First-principles data

## orthorhombic Ge2 S1 Se1 (Amm2, #38)
hybrid DFT (HSE06) results
calculated energy gap: 0.88 eV
observed: Ge2 S1 Se1 (alloy, Pnma): band gap 1.28 eV (optical absorption)

## InAl6P2Sb5 (R3m)
MACE-MPA-0 (machine-learned potential) results
Hill-averaged shear modulus G_H: 24.36 GPa
modulus of elasticity (Hill average): 64.12 GPa
elastic tensor component C11: 92.94 GPa
elastic tensor component C12: 39.72 GPa
elastic tensor component C13: 37.64 GPa
elastic tensor component C33: 107.3 GPa